DFT results

## Li4Rh4Pd4Pt4Ge3Si3 (C2/m, #12)
r2SCAN+rVV10 results
average volume per atom: 13.5 Å3/atom

## full-Heusler Mn2TiSi
r2SCAN meta-GGA results
net spin moment: 0.50 μB/atom

## Na3LiGa3Ge3O12(OH) (R3c, #161)
r2SCAN meta-GGA results
shear modulus G: 21 GPa
elastic modulus: 55 GPa

## tetragonal beta-Bi2O3
r2SCAN meta-GGA results
remark: no self-trapped carrier was found
stabilization energy due to electron self-trapping: 0.00 eV

## Ag2HgGeTeS3 (Cm, #8)
HSE06 hybrid DFT results
calculated lowest direct bandgap: 0.88 eV

## Cu7Se4(101) slab (I41/amd, #141)
r2SCAN meta-GGA results
remark: perhaps lowered by a distortion
surface energy: 0.38 J m-2

## Ag3Mg2AsO6 (P3112)
r2SCAN meta-GGA results
bulk modulus: 133 GPa

## NaLaTi2O6 (Pmn21, #31)
r2SCAN meta-GGA results
ε_elec from r2SCAN: 5.77

## Mg2TiSn2Se8(100) slab (P212121, #19)
r2SCAN meta-GGA results
surface energy: 0.20 J m-2

## Sr2Ca2Be3(SO4)F12 (P1, #1)
r2SCAN+rVV10 results
density ρ: 3.52 g/cc
energy above the convex hull of competing phases: 8 meV atom⁻¹
cohesive energy per atom: 5.45 eV per atom

## LaCo (R-3m)
r2SCAN meta-GGA results
formation energy: -0.03 eV per atom

## NaLiCd2Al2F12 (P312, #149)
r2SCAN+rVV10 results
formation energy: -3.25 eV per atom

## Cs2KGaF6 (R-3m, #166)
r2SCAN+rVV10 results
average volume per atom: 18.7 Å3/atom

## ZnSnP2 (Cm, #8)
DD-RSH-CAM with spin-orbit coupling results
calculated bandgap: 1.14 eV
observed: ZnSnP2 (chalcopyrite, I-42d): band gap 1.45 eV

## CuV2O6 (P21/c, #14)
HSE06 hybrid DFT results
average volume per atom: 12.9 Å3/atom

## ZrO2 (I41/amd, #141)
a learned potential, on a structure that the potential relaxed and DFT didn't results
mean atomic volume of the structure optimised with a machine-learned potential and not with DFT: 14.17 Å3/atom
ΔEf with both energy and relaxation from an ML potential instead of DFT: -3.742 eV per atom
machine-learned force field energy above the hull of competing phases (MLFF-optimised geometry, not optimised by DFT): 66 meV atom⁻¹
observed: ZrO2 (P21/c): volume 11.70 Å³/atom (diffraction); ZrO2 (monoclinic, P21/c): formation enthalpy -1094.3 kJ/mol (298 K)

## Ir3PdSn4 (P21/c, #14)
DFT-LDA results
density ρ: 12.71 g/cc
energy above the convex hull of competing phases: 1 meV atom⁻¹
DOS(EF): 0.40 per eV per atom

## LiCa7Mg15GaO24 (P3m1)
PBE0 results
calculated bandgap: 6.00 eV

## Sr2BiAlS5 (Pnma, #62), magnesium replacing aluminum
r2SCAN+rVV10, against HSE06's band edges results
ionisation energy of the Mg acceptor (EA − E_VBM): 0.63 eV
deepest defect level measured from the nearest band edge: 0.63 eV

## Mg3W4Se4S4Cl6 (P-3, #147)
G0W0 with spin-orbit coupling results
calculated bandgap: 1.73 eV

## Bi26MnThAsSe18S2 (P1, #1)
r2SCAN+rVV10 results
density ρ: 8.10 g/cc
energy above the convex hull of competing phases: 54 meV atom⁻¹
cohesive energy per atom: 3.12 eV per atom
DOS(EF): 0.16 per eV per atom

## Mg12GeAs3N4 (Im-3m, #229)
r2SCAN meta-GGA results
bulk modulus: 93 GPa

## Y2Al2C3 (R-3m)
r2SCAN meta-GGA results
density ρ: 4.55 g/cc
energy above the convex hull of competing phases: 59 meV atom⁻¹
cohesive energy per atom: 5.89 eV per atom
DOS(EF): 0.16 per eV per atom

## NdRu2P2 (I4/mmm, #139)
r2SCAN meta-GGA results
formation energy: -1.12 eV per atom

## K3BaTcSb3F24(112) slab (Pmm2, #25)
r2SCAN meta-GGA results
surface energy: 0.19 J m-2

## La2Mo6S9 (P-1), neutral S vacancy
r2SCAN meta-GGA results
change in net magnetic moment per vacancy: 0.00 μ_B

## CaCu3Zn2V2O12 (Pn-3, #201)
r2SCAN meta-GGA results
density ρ: 5.52 g/cc
energy above the convex hull of competing phases: 91 meV atom⁻¹
cohesive energy per atom: 4.77 eV per atom

## Mg2Zn3TeS4 (R3m, #160)
r2SCAN meta-GGA results
formation energy: -1.11 eV per atom

## Ba4Sr12LaAsS16 (I4/mmm, #139), treated as non-magnetic
r2SCAN+rVV10 results
density ρ: 3.95 g/cc
cohesive energy per atom: 5.02 eV per atom

## KBa15Sr7GdAs16(010) slab (P1, #1)
r2SCAN meta-GGA results
surface energy: 0.41 J m-2

## In2GeS4 (C2/m, #12)
r2SCANh results
calculated lowest direct bandgap: 1.82 eV
density ρ: 4.59 g/cc
energy above the convex hull of competing phases: 94 meV atom⁻¹

## TiNi8InGa6 (P4/mmm, #123)
RPBE results
remark: relaxed again to a volume 8% larger than its try's
RPBE adsorption energy of C: 2.16 eV